Simulation summary

carbon tetraiodide (C2/c) (pressure: 8 GPa) was studied in r²SCAN+D3(BJ), where its volume equals 27 Å³/atom. Mn2RuZnC (P4/mmm) was studied in PET-OMat-S (machine-learned potential) (remark: not the ground state), where its volume equals 12 Å³/atom. AgZnGaS<sub>3</sub> (Cm) (under biaxial strain of -1% in the (001) plane) was studied in r2SCAN, where its volume equals 21 Å³/atom. Within r²SCAN+rVV10, Pb<sub>2</sub>CdBeSe<sub>4</sub> (P3m1) is found to have a volume of 29 Å³/atom. Within PBEsol, Tl4Ga4SeSTe6 (Pm) is found to have a volume of 27 Å³/atom. Within PBEsol, zinc-blende magnesium telluride (-1.5% uniaxial strain parallel to [111]) is found to have a volume of 33 Å³/atom. When unstrained MgTe (P63mc) is measured, the volume is 33.00 Å³/atom (diffraction). Within HSE06, Ga<sub>2</sub>AlAs<sub>3</sub> (Cmc2<sub>1</sub>) (-0.5% uniaxial strain parallel to [100]) is found to have a volume of 23 Å³/atom. Within SevenNet-l3i5 (machine-learned potential), Ti6C3N2 (C2/m) is found to have a volume of 11 Å³/atom. SiZrGe2O8 (P-42m) was studied in PBEsol, where its volume equals 10 Å³/atom. Ga<sub>3</sub>Al<sub>3</sub>Sb<sub>2</sub>PAs<sub>3</sub> (Cm) (-3% uniaxial strain parallel to [100]) was studied in PET-MAD-S 1.6+D3(BJ) (machine-learned potential), where its volume equals 24 Å³/atom. Within PET-OMAD-S (machine-learned potential), GePb<sub>11</sub> (P31m) is found to have a volume of 40 Å³/atom. Within EAM (force field), Ti<sub>5</sub>MoCu<sub>2</sub> (I4/mmm) is found to have a volume of 16 Å³/atom. Within PBEsol, FeNi<sub>4</sub>Zn<sub>3</sub> (P4/mmm) (under biaxial strain of +2% in the (001) plane) is found to have a volume of 11 Å³/atom. B2Al3NP4 (R3m) was studied in PET-MAD-S 1.6 (machine-learned potential), where its volume equals 15 Å³/atom. TaPdAg (I4mm) was studied in r2SCAN, where its volume equals 16 Å³/atom. Within PBEsol, U2RuGa8 (P4/mmm) (+1.6% uniaxial strain along [001]) (remark: not the ground state) is found to have a volume of 18 Å³/atom. Experiment gives unstrained U2RuGa8 (P4/mmm) a volume of 18.53 Å³/atom (diffraction). Within r²SCAN-L, HfZr<sub>2</sub>SiC<sub>4</sub> (P3m1) is found to have a volume of 15 Å³/atom. Within PBEsol, RhCu2Al4 (Cmmm) (-2% biaxial strain in the (001) plane) is found to have a volume of 14 Å³/atom. Ar (R-3m) (at 2 GPa) was studied in HSE06+D3, where its volume equals 31 Å³/atom. Fe2Pt2Ni7 (C2/m) was studied in PBEsol, where its volume equals 11 Å³/atom. Au<sub>2</sub>Cu<sub>3</sub>NiGa<sub>2</sub> (Amm2) was studied in r²SCAN+rVV10, where its volume equals 14 Å³/atom. Within optB88-vdW, Cs<sub>2</sub>Na<sub>2</sub>ZrSe<sub>4</sub> (C222) is found to have a volume of 36 Å³/atom. Within rev-vdW-DF2, H<sub>4</sub>NiO<sub>2</sub>F<sub>2</sub> (C2/m) is found to have a volume of 8 Å³/atom. Within HSE06, InGeSb (Cm) is found to have a volume of 25 Å³/atom. ordered Cd<sub>0.4</sub>Zn<sub>0.6</sub>Se (I-4m2) (under biaxial strain of +3.6% in the (001) plane) was studied in SevenNet-0 (machine-learned potential), where its volume equals 27 Å³/atom. La<sub>2</sub>Zn<sub>5</sub>In<sub>3</sub> (P-4m2) was studied in PET-OMat-S (machine-learned potential), where its volume equals 23 Å³/atom. CaAg2PbSSe3 (P1) (at 2 GPa) was studied in PBEsol, where its volume equals 23 Å³/atom. MoRh<sub>4</sub>Cu (I422) was studied in r2SCAN, where its volume equals 14 Å³/atom. Within LDA, LaPbBi<sub>2</sub> (P4/mmm) is found to have a volume of 29 Å³/atom. Within r2SCAN, Hg<sub>3</sub>BiI<sub>3</sub> (Pm) (-4.5% uniaxial strain parallel to [010]) is found to have a volume of 41 Å³/atom. naphthalene (P2<sub>1</sub>/c) (pressure: 1.5 GPa) was studied in HSE06+D3(BJ) (remark: doubtful: the cell isn't fully relaxed), where its volume equals 8 Å³/atom. In experiments on C10H8 (P21/c) at ambient pressure, the volume is 9.51 Å³/atom (293 K, diffraction). Within r2SCAN, WIrO4 (Cmmm) is found to have a volume of 11 Å³/atom.